Within PET-MAD-S 1.6 (machine-learned potential), ordered In0.25Al0.75As0.25Sb0.75 (Pm) is found to have a compression modulus of 52 GPa. Within r2SCAN meta-GGA, ordered Mg0.25Zn0.75Se0.75Te0.25 (P3m1) (ε_biax = -1% in the (11-20) plane) (remark: without LO-TO splitting) is found to have a highest Γ-point phonon frequency of 311 cm^-1. Within DFT (PBEsol), AlNiLa (C2/m) is found to have a mean atomic volume of 20.2 Å³ per atom. Within HSE06+D3, bromine(I) chloride (Cmcm) ((100)-plane biaxial strain: +1%, cell clamped out of plane) (remark: without LO-TO splitting) is found to have a highest Γ-point phonon frequency of 298 cm^-1. AlGa4InP6 (P3m1) was studied in r2SCAN meta-GGA, where its ΔHf equals -0.51 eV/atom. Pb4Sb2O (I4/mmm) was studied in DFT (PBEsol), where its mean atomic volume equals 27.6 Å³ per atom. InRhBr6 (C2) was studied in N12 (remark: doubtful: it includes the strain energy of another functional's geometry), where its ΔHf equals -0.62 eV/atom. InAu5 (P-6m2) was studied in r²SCAN+SOC, where its ΔHf equals 0.02 eV/atom. scandium monoselenide (P-6m2) was studied in MACE-MPA-0 (machine-learned potential), where its mean atomic volume equals 20.8 Å³ per atom. When ScSe (Fm-3m) is measured, the volume is 20.09 Å³/atom (diffraction). Al5Ag3 (Fmm2) was studied in EAM (force field) (remark: without LO-TO splitting), where its highest Γ-point phonon frequency equals 277 cm^-1. CdAl4N4Te (R3m) was studied in mBEEF, where its ΔHf equals -1.15 eV/atom. Al6Ga3ZrHf2 (Fmmm) (under an applied pressure of 4 GPa) was studied in rMS-RPBEl, where its average DOS within approximately ±0.4 eV of the Fermi level equals 0.306 states/eV per atom. AgCuCdSiTe4 (I-4) (+1% biaxial strain in the (110) plane) was studied in mBEEF, where its mean atomic volume equals 29.9 Å³ per atom. Within DFT (PBEsol), AcBr2I (Cmcm) (remark: without LO-TO splitting) is found to have a highest Γ-point phonon frequency of 145 cm^-1. Within HSE06+D3(BJ), TaVCSe2 (P3m1) (ε_biax = -0.75% in the (11-20) plane) (remark: without LO-TO splitting) is found to have a highest Γ-point phonon frequency of 643 cm^-1. Within DFT (PBEsol), thallium iodate (R3m) is found to have a lowest optical-branch frequency at the BZ center (negative for an imaginary mode) of 45.79 cm^-1. Within PET-OMat-S (machine-learned potential), ordered AlP0.2As0.4Sb0.4 (Imm2) is found to have a mean atomic volume of 25.4 Å³ per atom. ordered Sn0.9Si0.1 (R3m) (ε_biax = +1% in the (0001) plane) was studied in DFT (PBEsol), where its mean atomic volume equals 33.8 Å³ per atom. Within DFT (PBEsol), ordered In0.4Al0.6N (R3m) ((0001)-plane biaxial strain: +2%, cell clamped out of plane) is found to have a calculated min. direct gap of 0.949 eV. TaW2 (Cmmm) was studied in HSE06 hybrid DFT (remark: without LO-TO splitting), where its highest Γ-point phonon frequency equals 215 cm^-1. ordered Mg0.75Zn0.25O (R-3m) was studied in rigid-ion Morse (force field), where its mean atomic volume equals 9.4 Å³ per atom. SnPb5S4Se2 (P-3m1) (ε_biax = +2.4% in the (11-20) plane) was studied in DFT (PBEsol), where its strain energy equals 8.125 meV/atom and its mean in-plane stress σ∥ (positive = tensile) equals 2.146 GPa. Within HSE06 hybrid DFT, Ga2Te5 (I4/m) (-1.2% biaxial strain in the (001) plane) is found to have a calculated min. direct gap of 1.606 eV. As measured, Ga2Te5 (I4/m) has a smallest direct gap of 1.36 eV (film, optical absorption corrected for scattering). Ga2Al2PAs3 (Amm2) was studied in r2SCAN meta-GGA (remark: without LO-TO splitting), where its highest Γ-point phonon frequency equals 412 cm^-1. Within DFT (PBEsol), AlPd (Pmmn) (remark: without LO-TO splitting) is found to have a highest Γ-point phonon frequency of 311 cm^-1. CsK4CuO2Se (P4/mmm) (-0.75% uniaxial strain along [001]) was studied in mBEEF, where its strain energy equals 0.383 meV/atom and its uniaxial tensile stress (negative in compression) equals -0.363 GPa. Zn2Pd4YCa (P-6m2) was studied in r2SCAN meta-GGA, where its ΔHf equals -0.74 eV/atom. Within rev-vdW-DF2, Cd4MgTe5 (I-4m2) is found to have a hole conductivity effective mass (directional harmonic mean) of 0.197 m₀. ordered SnS0.375Se0.125Te0.5 (R-3m) was studied in PET-OMat-S (machine-learned potential), where its ΔHf equals -0.35 eV/atom. Within r2SCAN meta-GGA, brookite (titanium(IV) oxide) (-1.6% [001] uniaxial strain) is found to have an a-axis lattice constant of 5.158 Å, a b-axis lattice constant of 9.245 Å, a lattice parameter c of 5.367 Å, a D_calc of 4.146 g/cm3, a mean distance to the closest neighbouring atom of 1.879 Å and a minimum first-shell coordination distance d_min of O of 1.858 Å. Experiment gives TiO2 (Pbca) a = 5.145, b = 9.184, c = 5.447 Å (diffraction, on the paper's own axes). Experiment gives unstrained TiO2 (brookite, Pbca) a density of 4.17 g/cm³ (theoretical density). La2Mg3Ca (P4/mmm) was studied in r2SCAN meta-GGA, where its ΔHf equals -0.11 eV/atom. ZnInPS (R3m) was studied in DFT (PBEsol), where its Debye temperature from elastic wave velocities equals 310.4 K.